Simulation summary

compound & symmetry & case & theory & calculated electronic band gap [eV] & measured \\
\hline
Al5InGa2Te2Se6 & Pm & - & HSE06+D3(BJ) & 1.20 & - \\
Sc$_3$Sb$_2$Te & - & (010) thin film, thickness ≈ 12 Å, indexed as {110} in the underlying cubic cell, Nb substituted for the outermost Sb & HSE06 & 0.00 & - \\
BaPtGa intermetallic & P2$_1$3 & (001)-oriented surface, 13.6 Å thick layer & AM05 & 0.00 & - \\
HfTiCu intermetallic & P4/nmm & (100)-oriented surface, 7.6 Å thick layer & HSEsol & 0.00 & - \\
CoAuSn4 & - & (10-10) film, about 8 Å thick ({211} on the underlying cubic axes), with In for the outermost Sn & HSE12s & 0.00 & - \\
Ir2Rh & P-3m1 & - & HSEsol & 0.00 & - \\
MgVN$_2$ (magnesium vanadium nitride) & R-3m & (10-10)-oriented surface, 6.7 Å thick layer & HISS & 1.22 & - \\
Au$_3$TaSeS$_3$ & R3m & - & HSE06 & 1.32 & - \\
BaHfSe3 & Cmcm & (110) surface, 10.0 Å film & HSE06 & 2.23 & - \\
Zr$_5$RuCo$_4$ intermetallic & P4/mmm & (101)-oriented surface, 9.3 Å thick layer & HSEsol & 0.00 & - \\
Mo$_2$Co$_2$IrSi$_4$ (molybdenum cobalt iridium silicide) & Cm & - & PBEsol & 0.00 & - \\
IrNi$_5$Zn$_4$ intermetallic & P4/mmm & (110)-oriented surface, 5.6 Å thick layer & HSE06 & 0.00 & - \\
Ti2Sn & P63/mmc & - & PBEsol & 0.00 & - \\
TiCoAl & I4mm & - & HSE06 & 0.00 & - \\
Ca$_3$PtAl$_3$Sn$_2$ intermetallic & - & (10-10) thin film, ~12 Å thick, indexed on the ordered crystal's axes, outermost Ca replaced by Mg & HSE06 & 0.00 & - \\
GeSiCSn & Pmm2 & (010)-oriented surface, 9.4 Å thick layer & HSE06 & 0.00 & - \\
AgGaTe$_2$ (silver gallium telluride) & P2$_1$/c & - & HISS & 1.66 & AgGaTe2 (I-42d): band gap 1.32 eV \\
Sr$_4$Pd$_4$Au$_4$As$_4$BiSb$_3$ & I4mm & - & HSE06 & 0.00 & - \\
ordered Mg$_{0.25}$Zn$_{0.75}$CN$_2$ & R-3m & - & GW (G0W0 from HSE06) & 4.43 & - \\
Ca$_4$ZnCu$_5$Al$_2$ intermetallic & Amm2 & - & r²SCAN & 0.00 & - \\
ordered Cd$_{0.8}$Zn$_{0.2}$Se & R3m & - & r²SCAN & 1.07 & - \\
Ga$_2$Te$_5$ (gallium telluride) & Cmc2$_1$ & 2D form, 1-layer-thick film & PBEsol+D3 & 0.95 & Ga2Te5 (I4/m): smallest direct gap 1.36 eV (film, optical absorption corrected for scattering) \\
ScRuSi (scandium ruthenium silicide) & P-62m & (10-10)-oriented surface, 5.9 Å thick layer & PBEsol & 0.00 & bulk ScRuSi (Pnma): band gap 0 eV (a metal, no gap) \\
Ge$_2$Sb$_2$SeTe$_4$ & Cm & (010)-oriented surface, 11.8 Å thick layer & LDA & 0.71 & Ge2Sb2SeTe4 (alloy, R-3m): band gap 0.59 eV (film, FTIR reflectance and ellipsometry) \\